Computed values

Calculations on BeGaIrTi (F-43m, no. 216) with r2SCAN yield a formation energy of -0.6 eV atom⁻¹. Calculations on VHf2Pt2S10 (P-3m1) with PBEsol+DMFT yield a largest persistent d-electron local moment in the paramagnet of 1.133 μB, a largest instantaneous d-shell moment m_inst of 2.006 μB and a quasiparticle mass enhancement 1/Z of 1.963. With rVV10, we obtain for C16H8F2N2S2 (P21/c, no. 14) an average volume per atom of 11 Å3/atom. In the lab, unstrained SiO2 (amorphous, fused silica) shows a band gap of 9.0 eV (298 K). With LDA, we obtain for silica (Cc, no. 9) (applied [010]–[001] shear of +4.5%) a calculated band gap E_g of 5.4 eV. Calculations on C12H14N4O6Hg (P-1) with HSE06+D3(BJ) yield a calculated minimum vertical band gap of 3.737 eV. With PBEsol, we obtain for BeOsSi (I4mm, no. 107) a C13 of 123.5 GPa, a C33 of 581.0 GPa, a C44 of 220.5 GPa, a Hill-averaged Poisson ratio of 0.189, a polycrystalline longitudinal sound velocity of 6.870 km/s and a polycrystalline shear wave velocity of 4.255 km/s. With r2SCAN, we obtain for C5Ge4Si (Cm, no. 8) (+1% uniaxial deformation along [010]) a unit cell dimension a of 16.97 Å, a lattice constant b of 3.179 Å, a cell length c of 4.579 Å, a crystal density of 5.285 g/cm³, an average nearest-neighbor distance ⟨d_NN⟩ of 1.846 Å and a minimum distance from Ge to its nearest neighbors of 1.972 Å. When C20H24N4O10 (P-1) is measured, a = 7.981, b = 12.549, c = 12.711 Å (single crystal, 90 K, single-crystal X-ray diffraction, on the paper's own axes). With HSE06+D3, we obtain for C20H24N4O10 (P-1, no. 2) (remark: doubtful: two programs disagree under rVV10) a lattice constant b of 12.60 Å. Calculations on Ag2AlCa3 (P4/mmm, no. 123) with HSE06 yield a formation energy of -0.2 eV atom⁻¹. With r2SCAN, we obtain for MnFeGe (Pmmn) (+0.8% biaxial strain in the (001) plane) an average volume per atom of 14 Å3/atom. With HSE06, we obtain for Ag5LaSe4 (C2/m, no. 12) (ε_biax = -0.8% in the (100) plane) a calculated band gap E_g of 0.5 eV. Calculations on Cd3SeSnTe3 (Amm2, no. 38) (applied [100]–[010] shear of +1.5%) with HSE06 yield a calculated band gap E_g of 0.5 eV. Calculations on orthorhombic molybdenum digermanide with optB88-vdW yield an electronic DOS in a window of about ±0.4 eV centered on the Fermi energy of 0.154 states/eV per atom. Calculations on C6H18F2N2Pd (C2/m, no. 12) with r²SCAN+rVV10 yield an average volume per atom of 8 Å3/atom. Calculations on In2Pd4Zr3 (P-3m1, no. 164) with r2SCAN yield a unit cell dimension a of 4.652 Å, a cell length c of 8.814 Å, a crystal density of 9.340 g/cm³, an average nearest-neighbor distance ⟨d_NN⟩ of 2.757 Å, a minimum distance from Zr to its nearest neighbors of 2.770 Å and a largest Zr–ligand distance in the first coordination shell of 3.433 Å. Calculations on AuGaZr (P-6m2, no. 187) with AM05 (remark: doubtful: it relaxed to a cell whose proportions differ from the given one's by over 8%) yield an average volume per atom of 18 Å3/atom. With LDA, we obtain for Cr4AgCdSe8 (F-43m) an average volume per atom of 21 Å3/atom. Calculations on AsTeU (P4/nmm, no. 129) with PET-OMat-S (machine-learned potential) yield a bulk modulus B_0 of 68 GPa. With r2SCAN, we obtain for Ga4C2SSe (I-4) an effective mass of electrons of 0.30 mₑ. Calculations on MgAlAsSe (R3m) with BEEF-vdW yield an average volume per atom of 25 Å3/atom. When LiLuS2 (R-3m) is measured, a = 3.813, c = 18.41 Å (α-NaFeO2 type, X-ray diffraction). Calculations on LiLuS2 (R-3m, no. 166) with HSE06 yield a unit cell dimension a of 3.826 Å, a cell length c of 18.41 Å, a crystal density of 5.250 g/cm³, an average nearest-neighbor distance ⟨d_NN⟩ of 2.685 Å, a minimum distance from Lu to its nearest neighbors of 2.680 Å and a largest Lu–ligand distance in the first coordination shell of 2.680 Å. Calculations on AuCsSe2Te (C2/c, no. 15) with PET-OMat-S+D3(BJ) (machine-learned potential) yield a lowest optical-branch frequency at the BZ center (negative for an imaginary mode) of 26.98 cm-1. Calculations on Fe6MoTi5 (Immm, no. 71) with r2SCAN (remark: doubtful) yield an electronic DOS in a window of about ±0.4 eV centered on the Fermi energy of 0.622 states/eV per atom, a spin polarization near E_F of 48.83 % and a largest on-site spin moment of 1.190 μB. Calculations on vanadium digermanide (I4/mmm, no. 139) with r2SCAN yield a bulk modulus B_0 of 144 GPa. With LDA, we obtain for epsilon-tantalum nitride (P-62m, no. 189) (+2% uniaxial deformation along [1-100]) (remark: doubtful: the average over energy may be far from the value at the Fermi level itself, and can even change the other way) an electronic DOS in a window of about ±0.2 eV centered on the Fermi energy of 0.108 states/eV per atom. With BEEF-vdW, we obtain for MgHg5S6 (C222) (remark: without LO-TO splitting) a top zone-centre optical mode of 319 cm-1. With r2SCAN, we obtain for Lu2ZnNi2 (Immm) a bulk modulus B_0 of 105 GPa. Calculations on MnO4Rb3 (I-42m, no. 121) (0.5 GPa) with HSE06 yield a volume change of -1.519 %. With r2SCAN, we obtain for H6PdRb2 (Fm-3m, no. 225) (ε_biax = -1% in the (001) plane) (remark: doubtful) a m_h* (harmonic average over directions) of 3.420 mₑ. With mTASK, we obtain for zincblende magnesium selenide (ε_biax = +3% in the (001) plane) a median optical excitation energy of 9.280 eV. With PBEsol+DMFT, we obtain for Au4Mo (C2/m, no. 12) (ε_biax = -1% in the (010) plane) a largest persistent d-electron local moment in the paramagnet of 1.455 μB, a largest instantaneous d-shell moment m_inst of 2.321 μB and a quasiparticle mass enhancement 1/Z of 2.032. With HSE06, we obtain for CrHfN6Zr4 (C2/m, no. 12) an average volume per atom of 13 Å3/atom.